We ran PBE+D3(BJ) on GaBNP [P-6m2, no. 187] (-1% biaxial strain in the (0001) plane) (remark: without LO-TO splitting) and found that its highest Γ-point phonon frequency is 1002 1/cm. We ran DFT (PBEsol) on Fe2KAs2 [I4/mmm, no. 139] (-0.5% uniaxial strain along [100]) and found that its c-axis length is 13.89 Å, its crystal density is 5.301 g/cc, its average nearest-neighbour interatomic distance is 2.512 Å, its smallest first-neighbour distance of potassium is 3.333 Å, its maximum first-shell bond length around potassium is 3.939 Å and its strain averaged over the two transverse directions is 0.206 %. As measured, unstrained Fe2KAs2 (I4/mmm) has c = 13.861 Å. When InAlSe3 [R32] is calculated with PBE+D3(BJ), the theoretical min. direct gap is 0.371 eV. When TaVSe5 [I4mm] (at 1.5 GPa) is calculated with DFT (PBE), the magnetic moment per atom is 0.1 μB per atom. We ran PET-OMAD-S (machine-learned potential) on SiGeC4N8 [P-43m, no. 215] and found that its E_f is 0.0 eV atom⁻¹. We ran DFT (PBEsol) on VTiO4 [Cmmm, no. 65] (-2.4% biaxial strain in the (100) plane) and found that its maximum first-shell bond length around vanadium is 1.938 Å and its out-of-plane strain ε_⊥ for the (100) orientation is 0.889 %. When CuAgIn2 [P-6m2, no. 187] is calculated with PET-OMat-S (machine-learned potential), the second-order elastic constant C11 is 77.34 GPa, the second-order elastic constant C12 is 87.81 GPa, the second-order elastic constant C13 is 24.70 GPa, the second-order elastic constant C33 is 154.9 GPa and the second-order elastic constant C44 is 16.96 GPa. We ran MACE-MPA-0 (machine-learned potential) on MoZrN2 [P-6m2, no. 187] and found that its compression modulus is 269 GPa. We ran DFT (PBE) on vacancy-ordered double perovskite WCs2Cl6 [Fm-3m, no. 225] and found that its mean density of states in a window of roughly ±0.2 eV centred on E_F is 1.475 states/eV per atom, its arithmetic mean of the Voigt and Reuss shear moduli is 4.15 GPa, its Hill-averaged Young's modulus is 10.71 GPa, its second-order elastic constant C11 is 12.98 GPa, its second-order elastic constant C12 is 6.34 GPa and its second-order elastic constant C44 is 4.81 GPa. When rock-salt MgTe (+1% biaxial strain in the (001) plane) is calculated with WC, the theoretical min. direct gap is 2.135 eV. When unstrained MgTe (F-43m) is measured, the band gap is 3.6 eV. We ran DFT (PBEsol) on Al8P3As5 [Pm, no. 6] (-1.2% uniaxial strain along [001]) (remark: doubtful) and found that its ε_∞ (isotropic average) is 9.037 and its mean long-wavelength refractive index is 3.006. When ZrHfCd2O6 [I4/m, no. 87] is calculated with DFT (PBE) (remark: doubtful), the harmonic mean of the directional hole effective masses is 2.623 m_e. When L12 Pt3Mn [Pm-3m, no. 221] (at 1.5 GPa) is calculated with r2SCAN meta-GGA, the mean density of states in a window of roughly ±0.2 eV centred on E_F is 0.709 states/eV per atom, the average Fermi velocity is 4.778 10⁵ m/s, the spin polarisation near the Fermi level is 21.32 % and the maximum local spin moment is 4.036 μB. In experiments on Pt3Mn (Pm-3m) at ambient pressure, the ordered moment is 3.6 μB (for Mn, 77 K, neutron diffraction with magnetization). We ran rev-vdW-DF2 on In2SbBr [P-6m2] (on the lattice of In2AsBr) and found that its average nearest-neighbour interatomic distance is 2.907 Å and its mean bond length between the Sb site and its 3 nearest neighbours is 2.833 Å. When Cu2InGaO4 [P-3m1] is calculated with DFT (PBEsol), the a-axis lattice constant is 3.138 Å, the c-axis length is 11.54 Å, the crystal density is 6.338 g/cc, the average nearest-neighbour interatomic distance is 1.899 Å, the smallest first-neighbour distance of oxygen is 1.833 Å and the maximum first-shell bond length around oxygen is 2.047 Å. We ran revPBE+D3(BJ) on InAlPBi [Pmm2, no. 25] and found that its atomic volume is 28 Å³/atom. We ran revPBE on CdCO3 [R-3c] (on the lattice of MgCO3) and found that its theoretical min. direct gap is 4.448 eV. When SrSbSe3 [R-3] is calculated with PBE+D3, the E_f is -0.8 eV atom⁻¹. We ran DFT (PBEsol) on a two-dimensional structure of TiZrSeS3O2 and found that its harmonic mean of the directional hole effective masses is 0.287 m_e. When TiHfO4 [Pmn21, no. 31] (at 2 GPa) is calculated with vdW-DF-C09, the harmonic mean of the directional hole effective masses is 1.962 m_e. When LuGdO3 [P3m1, no. 156] is calculated with MACE-MPA-0 (machine-learned potential), the compression modulus is 152 GPa. We ran DFT (PBE) on Ni4SiGe3 [I4mm] and found that its mean density of states in a window of roughly ±0.2 eV centred on E_F is 0.324 states/eV per atom. When TaW2 [P-3m1, no. 164] is calculated with r2SCAN meta-GGA (remark: without LO-TO splitting), the highest Γ-point phonon frequency is 192 1/cm. When cubic perovskite SrNbO3 [Pm-3m] (-0.5% uniaxial strain along [110]) is calculated with DFT (PBE), the atomic volume is 13 Å³/atom. When unstrained SrNbO3 (Pnma) is measured, the volume is 13.07 Å³/atom (diffraction).